Simulation summary

[PBE] TiGe₂ in Immm: calculated bandgap energy = 0.00 eV; vs experiment: TiGe2 (Fddd): band gap = 0 eV (metallic, no gap)
[LDA] CoIrSi₂ in P2₁: calculated bandgap energy = 0.00 eV
[GW (G0W0 from PBE)] MgBeO₂ in P3m1, +1% [1-100] uniaxial strain: calculated bandgap energy = 6.97 eV
[LDA] zinc-blende AlP in F-43m: calculated bandgap energy = 1.50 eV; vs experiment: band gap = 2.42 eV (cubic)
[GW (G0W0 from PBE)] Li₂O in Fm-3m: calculated bandgap energy = 7.34 eV; vs experiment: band gap = 8.0 eV (single crystal)
[HSE06@PBE] GaAlN₂ in P3m1, (0001)-plane biaxial strain: -1.2%: calculated bandgap energy = 3.91 eV
[PBE0@PBE] Ga3P2As in Cc: calculated bandgap energy = 2.77 eV
[SCAN] cubic ScPb₂TaO₆ in Fm-3m: calculated bandgap energy = 2.91 eV
[PBE0@PBE] NaPF₆ in R-3: calculated bandgap energy = 10.65 eV
[HSE06] SnO₂ in P3₁21: calculated bandgap energy = 3.35 eV; vs experiment: SnO2 (P42/mnm): band gap = 3.6 eV (bulk)
[r2SCAN] fcc Ru: calculated bandgap energy = 0.00 eV; vs experiment: Ru (P63/mmc): band gap = 0 eV (a metal, no gap)
[LDA] Sn2ZrS6 in P-3m1: calculated bandgap energy = 0.74 eV